crystal; space group; system; measured; functional; remark; result
beryllium arsenide (Be3As2); P42/nmc, no. 137; temperature: 300; -; DFT-r2SCAN; -; lattice thermal conductivity along c at 300 K by the Boltzmann equation in r2SCAN 8.26 W/(m K)
α-PbO2-type tin dioxide; Pbcn, no. 60; temperature: 300; SnO2 (P42/mnm): thermal conductivity 98 W/(m K) (along c, 300 K); DFT-r2SCAN; -; lattice thermal conductivity along c at 300 K by the Boltzmann equation in r2SCAN 31.32 W/(m K)
AlS3O9Cl3; P-3; element: S, hole: whole; -; DFT-r2SCAN; -; distance of the first peak above the first inflection 0.5 eV
Be3 Sb2 Si1 Te2; P-4m2, no. 115; -; -; r2SCAN+rVV10; -; net moment 0.0 μB/atom
Cu1 Mg1 S3 Tm1; R3m, no. 160; -; -; r2SCAN+rVV10; -; volume 20 Å³/atom
alpha-iron(III) oxide; R-3c, no. 167; -; smallest direct gap 2.58 eV (corundum, photoelectrochemical spectral response); r2SCAN+U; -; calculated least direct gap 2.46 eV
Cl1 In1 S3 Sb2 Se1; P2/m, no. 10; -; -; r2SCAN+rVV10; -; energy of formation -0.6 eV/atom
C14 TaMn2; -; -; -; r2SCAN, for the best-conducting or the mean polarisation; above a zero of ε1 at 0.35 eV that is too damped to count; energy of the lowest plasmon for the best-conducting or the mean polarisation 8.54 eV
SrZnOSe; R3m; -; -; Meep, on r2SCAN with the gap of HSE06; -; "wire-grid extinction ratio at 193 nm 39.5 dB; wire-grid transmittance at 193 nm 27 %"
Ca1 O12 W6; R-3, no. 148; -; -; DFT-r2SCAN; -; bulk modulus 114 GPa
ZnBeSe2; I-42d; -; -; r2SCAN+rVV10; -; volume 20 Å³/atom
LiCaGa2; Cmcm; -; -; r2SCAN+rVV10; -; "ratio of the second-greatest to the greatest of the three principal plasma energies 0.75; share of sunlight that a flat surface absorbs 42 %; transmittance of daylight through a film 10 nm thick 26 %; plasmonic quality −ε1/ε2 at 633 nm 0.09; reflectance at 633 nm 58 %; contrast of the reflectance between polarisations at 633 nm 18 points"
As5 Ga5 Si2; P-421c, no. 114; -; -; r2SCANh; -; net moment 0.0 μB/atom
DyCu2Al2; I4/mmm; -; -; DFT-r2SCAN; -; phonon-limited resistivity at 300 K 11 μΩ cm
Mg4CuAg3Sb4; P-43m; -; -; DFT-r2SCAN; -; volume 22 Å³/atom
gadolinium pyrosilicate (Gd2Si2O7); Fd-3m, no. 227; -; Gd2Si2O7 (phase not stated): density 5.34 g/cm³; DFT-r2SCAN; -; "density 7.00 g/cm³; energy above competing phases 199 meV/atom; cohesive energy 6.63 eV/atom"
C4 Lu3 Ni1; Immm, no. 71; spin-orbit: if heavy; -; the Boltzmann equation for a metal (r2SCAN, scaled by Ziman's formula, with PBEsol's spin-orbit correction); -; phonon-limited resistivity at 77 K by Ziman's formula in r2SCAN, with any correction for spin-orbit coupling 3.32 μΩ cm
karrooite (magnesium dititanate); -; -; static permittivity 17.4 (powder, microwave dielectric measurement); DFT-r2SCAN; -; static permittivity 23
Mn1 O24 Pb8 Ti7; P4mm, no. 99; -; -; DFT-r2SCAN; -; energy of formation -2.4 eV/atom
Ag2CuO4; P21/c; -; -; HSE06, on the structure from r2SCAN+U; -; electronic permittivity 8.44
Mg13Se7S6; P63; -; -; DFT-r2SCAN; -; volume 25 Å³/atom
Ge7 Se1; Cmcm, no. 63; -; -; r2SCAN+rVV10; -; "free path beyond which half of the heat is carried at 300 K by the Boltzmann equation in r2SCAN 51.2 nm; share of the heat-carrying phonons' scattering that is by four-phonon collisions at 300 K by the Boltzmann equation in r2SCAN 14.5 %"
Ga1 H1 Se1; P42/mmc, no. 131; -; -; TASK; -; calculated excess of the least direct gap over the band gap in TASK 0.24 eV
Ru2 Ta3 Ti1 W9; I4mm, no. 107; -; -; Meep, on r2SCAN; -; "wire-grid extinction ratio at 248 nm 37.7 dB; wire-grid transmittance at 248 nm 45 %"
Mg2 N3 Ta1; Cmc21, no. 36; -; -; DFT-PBEsol; -; bulk modulus 121 GPa
AlBS3; Cc; -; -; DFT-r2SCAN; -; net moment 0.0 μB/atom
MgBe3Se4; P-4m2; carriers: holes; -; PBEsol, with the gap widened to HSE06's; -; "electronic permittivity with the gap widened to HSE06's 5.2; static permittivity with the gap widened to HSE06's 7.7"
Nb1 S4 Te1; P-1, no. 2; -; -; vdW-DF3-opt2; -; energy of formation -0.6 eV/atom
lithium aluminide (LiAl); Pmma, no. 51; -; LiAl (Fd-3m): formation enthalpy -13 kcal/mol (298 K); DFT-r2SCAN; -; energy of formation -0.1 eV/atom
Mo2 Si1; P6222, no. 180; -; -; DFT-r2SCAN; -; bulk modulus 261 GPa
Ir5 Li3 Ni1 Zn1; Amm2, no. 38; -; -; DFT-r2SCAN; -; volume 13 Å³/atom
2H-gallium phosphide; -; -; GaP (F-43m): volume 20.24 Å³/atom (diffraction); DFT-r2SCAN; -; volume 20 Å³/atom